Simulation summary

[PBEsol] tetragonal PbTiO3 [P4mm], +1.6% uniaxial strain along [110]: mean transverse normal strain = -0.978 %
[PBE] příbramite (CuSbSe2) [Pnma], +2.4% biaxial strain in the (010) plane: V/N = 25.4 Å3/atom
[PET-OMAD-S (machine-learned potential)] WReSe4, 2D sheet, +1.2% biaxial strain in its plane: energy difference ΔE with respect to the unstrained lattice = 3.970 meV atom⁻¹, avg. in-plane σ2D (tension > 0) = 1.646 N/m
[PBEsol] zinc-blende BP [F-43m], +2.4% biaxial strain in the (110) plane, other dimensions held (remark: without LO-TO splitting): highest optical phonon frequency at Γ = 786 cm-1; vs measured: unstrained BP (zinc blende, F-43m): highest zone-centre phonon = 794 cm⁻¹ (300 K, Raman scattering)
[PBE] YSi2TaO8 [I-4m2, No. 119]: lowest optical phonon frequency at Γ (imaginary shown as negative) = 125.2 cm-1, ε∞ (isotropic average) = 4.165, direction-averaged n(0) = 2.041, extraordinary minus ordinary refractive index = 0.090
[PBE0@PBE] Sn3SiO8 [Cmmm]: theoretical band-gap energy = 3.58 eV
[PBEsol] WMo [Cmmm, No. 65]: DOS within ~0.2 eV of EF = 0.541 states/eV per atom, mean carrier speed at the Fermi energy = 7.559 10⁵ m/s
[HSE06@PBE] Ga2TeSe [R3m, No. 160], +2% biaxial strain in the (0001) plane, other dimensions held: theoretical band-gap energy = 0.28 eV; vs measured: GaTe0.5Se0.5 (alloy, monoclinic, C2/m): band gap = 1.8 eV (nanostructure, photoluminescence)